- NaScSe<sub>2</sub>O<sub>6</sub> (Pnma, no. 62): HSE06 computed band gap E<sub>g</sub> 5.36 eV [experiment: optical gap = 5.5 eV (298 K, UV-vis diffuse reflectance)]